Compound & Space group & expt. & Functional & Calculated energy gap [eV] \\
\hline
lanthanum germanide LaGe & Cmcm & LaGe (Pnma): band gap = 0 eV (a metal, no gap) & DFT (r2SCAN) & 0.0 \\
cesium lead iodide CsPbI$_{3}$ & R-3 & - & DD-r²SCANH with spin-orbit coupling & 3.8 \\
barium manganese antimonide BaMnSb$_{2}$ & Imm2 & - & r²SCAN+rVV10 & 0.3 \\
silver tungsten sulfide Ag$_{2}$WS$_{4}$ & I-42m & - & hybrid DFT (HSE06) & 2.1 \\
Mg$_{2}$SiO$_{4}$ & Cmc2$_{1}$ & Mg2SiO4 (forsterite, Pnma): band gap = 8.7 eV (300 K, normal-incidence specular reflectance) & r²SCAN0 & 8.3 \\
RbPoF$_{5}$ & Ima2 & - & hybrid DFT (HSE06) & 6.5 \\
Mg$_{4}$KAs$_{2}$P & R-3m & - & r²SCAN+rVV10 & 1.2 \\
vanadium rhenium chloride VReCl$_{6}$ & P312 & - & hybrid DFT (HSE06) & 2.0 \\
Heusler Rh2ZrSn & Fm-3m & - & DFT-PBE & 0.0 \\
lithium yttrium silver phosphide Li$_{2}$YAgP$_{2}$ & P3m1 & - & hybrid DFT (HSE06) & 0.9 \\
AuLiGeO$_{4}$ & Imma & - & DFT (r2SCAN) & 1.5 \\
Mg4TlAs3 & P4/mmm & - & hybrid DFT (HSE06) & 0.8 \\